First-principles data

[PET-MAD-S 1.6 (machine-learned potential)] Na2SnGeI6 [R3]: volume = 40.0 Å³/atom
[DFT-PBEsol] T′-phase lanthanum cuprate, -0.75% biaxial strain in the (100) plane: volume = 13.9 Å³/atom [experiment: unstrained La2CuO4 (Cmce): volume 13.58 Å³/atom (diffraction)]
[DFT-r2SCAN] orthorhombic HfSn2GeO8 [Cmmm]: volume = 11.5 Å³/atom
[HSEsol] tetragonal Rh2PdAuNi4Ge4 [I4mm], -0.8% biaxial strain in the (001) plane: volume = 12.8 Å³/atom
[DFT-r2SCAN] cubic NaCdP [F-43m]: volume = 21.5 Å³/atom
[HSE12s] FeB-type HfSi [Pnma], +1.5% biaxial strain in the (100) plane: volume = 17.3 Å³/atom [experiment: unstrained HfSi (Pnma): volume 16.97 Å³/atom (diffraction)]
[SOGGA] orthorhombic Sc6Zn2HgAl3 [Cmmm]: volume = 18.9 Å³/atom
[DFT-r2SCAN] rhombohedral PbBi2SnO6 [R3]: volume = 15.7 Å³/atom
[DFT-PBEsol] monoclinic Ga2BNP2 [Cm]: volume = 14.0 Å³/atom
[MS-PBEl] hexagonal Hf6NiGe2 [P-62m], +1% uniaxial strain along [0001]: volume = 18.7 Å³/atom
[optB88-vdW] trigonal InGa3P2As2 [P3m1], at 4 GPa: volume = 22.7 Å³/atom
[r2SCAN-L] TaVMoRu [P4mm], +1.5% biaxial strain in the (100) plane: volume = 15.5 Å³/atom
[DFT-HSE06] tetragonal Ag2CuSiTe4 [I-42m], +2% uniaxial strain along [001]: volume = 29.0 Å³/atom
[SG4] rhombohedral PdSnS2 [R-3m]: volume = 18.0 Å³/atom
[SOGGA] tetragonal LaAgMgCd4 [P4/mmm]: volume = 23.9 Å³/atom
[DFT (LDA)] tetragonal MnFeZn4 [P4/mmm]: volume = 12.2 Å³/atom
[PET-OMat-S (machine-learned potential)] TiIrRhAl6 [P4mm]: volume = 17.9 Å³/atom
[PET-OMat-S (machine-learned potential)] orthorhombic Cs4Cu3Ag [Pmm2]: volume = 41.0 Å³/atom
[DFT-r2SCAN] tetragonal ordered NaBr0.5Cl0.5 [P4/mmm], 3 + 3 superlattice: volume = 24.0 Å³/atom
[DFT-HSE06] tetragonal ZrOS [P4/nmm]: volume = 13.6 Å³/atom [experiment: ZrOS (P213): volume 15.40 Å³/atom (diffraction)]
[DFT-r2SCAN] CaLaPtCu [Amm2]: volume = 24.3 Å³/atom
[PET-OMat-S (machine-learned potential)] cubic CsKGeCl6 [F-43m]: volume = 30.6 Å³/atom
[HSE12s] cubic Hf2PdAu [Fm-3m]: volume = 19.0 Å³/atom
[PET-OMat-S (machine-learned potential)] L1₁-ordered PtCu: volume = 13.9 Å³/atom